First-principles data

Q: What does PBEsol give for Pb2ZrTiO6 (lead zirconate titanate 50/50) [P4/mmm] (remark: doubtful)?
A: The CBM effective mass is 0.75 m₀.

Q: What does PET-OMat-S (machine-learned potential) give for HfZr2CN2 [C2] (+1.2% uniaxial strain along [010])?
A: The strain-induced change in total energy is 1.844 meV atom⁻¹ and the uniaxial tensile stress (negative in compression) is 4.038 GPa.

Task: estimate the vdW-DF-cx result for WMoS2Se2 [P3m1] (uniaxial [11-20] strain of +1%) (remark: doubtful: the gap is so narrow that the bands may be crossed or inverted).
Answer: calculated band gap E_g 0.1 eV
Measurements on WMoS2Se2 (alloy, P63/mmc) find an optical gap of 1.74 eV (nanostructure, UV-Vis absorbance).

Task: estimate the PBEsol result for Ni2PCl [P3m1].
Answer: magnetic moment 0.1 Bohr magnetons per atom

Q: What does PBEsol give for TiCo6Ge6 [P6/mmm] ((11-20) biaxial strain, ε = -1.2%)?
A: The a is 4.927 Å, the lattice constant c is 7.551 Å, the mass density is 8.669 g/cm3, the mean distance to the closest neighbouring atom is 2.395 Å, the shortest Ti–neighbor distance in the first coordination shell is 2.523 Å and the longest Ti bond length in the first coordination shell is 3.129 Å.

Q: What does PBEsol give for MoGe2 [Pnma] (+3% biaxial strain in the (001) plane)?
A: The a is 6.512 Å, the unit cell dimension b is 3.538 Å, the lattice constant c is 8.421 Å, the mass density is 8.258 g/cm3, the mean distance to the closest neighbouring atom is 2.604 Å and the shortest Mo–neighbor distance in the first coordination shell is 2.554 Å.
Experimentally, MoGe2 (Pnma) has a = 6.343, b = 3.451, c = 8.582 Å (diffraction, on the paper's own axes). Experimentally, unstrained MoGe2 (β, MoSi2 type, I4/mmm) has a density of 8.91 g/cm³ (calculated from X-ray cell).

Q: What does PBE give for MgScYO4 [Aem2] (at 12 GPa) (remark: doubtful)?
A: The orientationally averaged effective hole mass (harmonic average) is 2.615 m₀.

Q: What does CHGNet 0.3.0 (machine-learned potential) give for hexagonal barium dichloride (uniaxial [0001] strain of -2%)?
A: The atomic volume is 30 Å³ per atom.
As measured, unstrained BaCl2 (Fm-3m) has a volume of 32.95 Å³/atom (diffraction).

Task: estimate the PBE result for PbSc2NbO6 [R32].
Answer: formation energy -2.5 eV per atom

Q: What does r2SCAN give for HfWS3Se [P3m1]?
A: The electronic DOS in a window of about ±0.2 eV centered on the Fermi energy is 0.252 states/eV per atom.

Task: estimate the PBE result for a 2D form of CuMgO2.
Answer: work function φ 5.2 eV

Task: estimate the LAK result for HfPdTe4 [P2/m] (remark: doubtful: it includes the strain energy of another functional's geometry).
Answer: formation energy -0.4 eV per atom

Task: estimate the LDA result for Au2PdIn [P3m1] (remark: doubtful).
Answer: Fermi-surface average of v_F 7.469 10⁵ m/s

Q: What does PBE give for In3GaN4 [Cm]?
A: The a is 12.82 Å, the unit cell dimension b is 3.485 Å, the lattice constant c is 6.052 Å, the mass density is 6.536 g/cm3, the mean distance to the closest neighbouring atom is 2.074 Å and the lattice angle β of the conventional cell is 117.9 degrees.

Task: estimate the optB88-vdW result for InGa2N3 [P3m1].
Answer: calculated lowest direct bandgap 0.426 eV

Task: estimate the PBEsol result for InN (indium mononitride).
Answer: elastic constant C44 47.17 GPa, ν_VRH 0.326, Vickers hardness H_V from an empirical formula 8.051 GPa, isotropic aggregate V_P 5.465 km s⁻¹, polycrystalline transverse sound velocity 2.780 km s⁻¹ and θ_D from elastic constants 372.0 K
Measurements on InN (P63mc) find a Vickers hardness of 11.2 GPa and a Debye temperature of 660 K (298 K). Measurements on InN (P63mc) find a C44 of 55 GPa (film, grazing-incidence inelastic x-ray scattering).